Hf-Mn compound Hf$_4$Mn (space group Ibam, #72) by r²SCAN => density of states within about 0.2 eV of the Fermi level 1.002 states/eV per atom, spin polarisation near the Fermi level -4.43 %, largest spin moment on one atom 1.809 μB
Rh-Ni compound Rh$_5$Ni$_2$ (space group I4/mmm, #139) by v2-sregTM => density of states within about 0.2 eV of the Fermi level 1.455 states/eV per atom, spin polarisation near the Fermi level -14.24 %, largest spin moment on one atom 0.568 μB
SnGePb4 (space group Cm), at 2 GPa by r²SCAN => density of states within about 0.2 eV of the Fermi level 0.177 states/eV per atom
platinum monoboride (space group I4/mmm, #139) by rSCAN => density of states within about 0.2 eV of the Fermi level 0.093 states/eV per atom
scandium aluminum oxide (Sc$_3$AlO) (space group Pm$\bar{3}$m, #221), (111) in-plane biaxial strain of +3% by r2SCAN-L => density of states within about 0.2 eV of the Fermi level 0.747 states/eV per atom, energy relative to the unstrained cell 18.89 meV/atom, mean in-plane stress, positive in tension 6.211 GPa
strontium tantalum boride (SrTaB$_4$) (space group P6/mmm, #191) by PBEsol+SOC => density of states within about 0.2 eV of the Fermi level 0.278 states/eV per atom
1T-niobium diselenide, ε = +2.4% along [11$\bar{2}$0], all other strain components zero by GFN1-xTB (tight binding) => density of states within about 0.2 eV of the Fermi level 1.253 states/eV per atom, mean Fermi velocity 1.920 10⁵ m/s, energy relative to the unstrained cell 3.408 meV/atom, uniaxial stress, positive in tension 2.256 GPa
hafnium zirconium molybdenum silicide (HfZr$_3$Mo$_2$Si$_4$) (space group Amm2, #38) by PBEsol => density of states within about 0.2 eV of the Fermi level 0.349 states/eV per atom
PbSi7C2 (space group Imm2) by HSE06 => density of states within about 0.2 eV of the Fermi level 0.161 states/eV per atom
Sc2PdSb3 (space group P-4m2), +0.75% biaxial strain in the (001) plane by SCAN => density of states within about 0.2 eV of the Fermi level 0.627 states/eV per atom
lutetium tin oxide (Lu$_2$SnO) (space group P4/nmm, #129), +4.5% strain applied along the [110] axis by WC => density of states within about 0.2 eV of the Fermi level 0.164 states/eV per atom
Ru-Co-Ni-Al compound Ru$_2$CoNi$_2$Al$_3$ (space group R3m, #160) by HSE06 (remark: doubtful: the run may have ended in a false, metastable or unconverged electronic or spin state) => density of states within about 0.2 eV of the Fermi level 0.356 states/eV per atom, spin polarisation near the Fermi level -24.55 %, largest spin moment on one atom 2.292 μB
TaMoRu₃Co₃ (space group P4̄m2) by r²SCAN => density of states within about 0.2 eV of the Fermi level 0.842 states/eV per atom
Fe-Pt-Pd-Ni compound FePtPdNi$_5$ (space group P4/mmm, #123) by PBEsol => density of states within about 0.2 eV of the Fermi level 1.176 states/eV per atom, spin polarisation near the Fermi level -56.53 %, largest spin moment on one atom 2.838 μB, orbital moment of the most magnetic element 0.040 μB
TiHfSe$_2$Te$_2$ (space group C2/m, #12), using the HfSnSe$_2$Te$_2$ cell parameters by HSE06 (remark: doubtful: the average over energy may be far from the value at the Fermi level itself, and can even change the other way) => density of states within about 0.2 eV of the Fermi level 0.070 states/eV per atom
Au4Ga3Bi3 (space group P3m1), -1% biaxial strain in the (0001) plane by HSE06 => density of states within about 0.2 eV of the Fermi level 0.347 states/eV per atom, energy relative to the unstrained cell 1.364 meV/atom, mean in-plane stress, positive in tension -0.989 GPa
Ni-Al compound Ni$_4$Al$_5$ (space group P$\bar{1}$, #2) by r²SCAN => density of states within about 0.2 eV of the Fermi level 0.310 states/eV per atom
B20-type manganese monogermanide, (111) in-plane biaxial strain of -1% by PBEsol => density of states within about 0.2 eV of the Fermi level 0.742 states/eV per atom, spin polarisation near the Fermi level 9.38 %, largest spin moment on one atom 1.965 μB, energy relative to the unstrained cell 2.393 meV/atom, mean in-plane stress, positive in tension -2.632 GPa [experimental value: unstrained MnGe (B20, P213): ordered moment = 1.81 μB (for Mn, neutron powder diffraction)]
Ti-Mo compound Ti$_3$Mo$_5$ (space group Cmmm, #65) by BEEF-vdW => density of states within about 0.2 eV of the Fermi level 1.303 states/eV per atom
MoWSi$_3$C$_5$ (space group R3m, #160) by r2SCAN+rVV10 => density of states within about 0.2 eV of the Fermi level 0.307 states/eV per atom
SnSc$_4$C$_2$Se (space group P$\bar{6}$m2, #187) by HSE06 => density of states within about 0.2 eV of the Fermi level 0.151 states/eV per atom
ruthenium silicide (RuSi$_2$) (space group P4/mmm, #123) by HSEsol => density of states within about 0.2 eV of the Fermi level 0.179 states/eV per atom, mean Fermi velocity 5.023 10⁵ m/s
Lu$_4$CS$_3$ (space group Cmmm, #65) by PBEsol => density of states within about 0.2 eV of the Fermi level 0.249 states/eV per atom
HfZr4Ag (space group P4/mmm) by LDA => density of states within about 0.2 eV of the Fermi level 0.997 states/eV per atom
TaMo6 (space group Fmmm) by HSEsol => density of states within about 0.2 eV of the Fermi level 0.409 states/eV per atom
Ce-Sc-Ni-Bi compound CeScNi$_2$Bi$_2$ (space group P$\bar{4}$m2, #115) by PBEsol+SOC => density of states within about 0.2 eV of the Fermi level 1.330 states/eV per atom, largest spin moment on one atom 0.654 μB, largest orbital moment on one atom, in size 0.635 μB
magnesium lanthanum chromium oxide (MgLa$_2$CrO$_6$) (space group R$\bar{3}$, #148), (0001) in-plane biaxial strain of +1.6% by MS1 => density of states within about 0.2 eV of the Fermi level 0.489 states/eV per atom, spin polarisation near the Fermi level 100 %, largest spin moment on one atom 1.998 μB
nickel silicide (Ni$_5$Si) (space group C2/m, #12) by r²SCAN => density of states within about 0.2 eV of the Fermi level 0.894 states/eV per atom, spin polarisation near the Fermi level -51.70 %, largest spin moment on one atom 0.426 μB
Mg3In2Ge3 (space group Immm), on the lattice of Mg3In2Sn3 by SG4 => density of states within about 0.2 eV of the Fermi level 0.432 states/eV per atom
Heusler Fe$_2$MnSi by LDA+SOC => density of states within about 0.2 eV of the Fermi level 1.040 states/eV per atom, largest spin moment on one atom 2.353 μB, largest orbital moment on one atom, in size 0.014 μB
V3TeSe5 (space group Cm) by r2SCAN+D3(BJ) (remark: doubtful: a missing or small moment may come from starting with too little spin, or none) => density of states within about 0.2 eV of the Fermi level 0.451 states/eV per atom
neptunium (space group P4/nmm, #129), (001) in-plane biaxial strain of +2% by AM05 => density of states within about 0.2 eV of the Fermi level 2.487 states/eV per atom, mean Fermi velocity 1.876 10⁵ m/s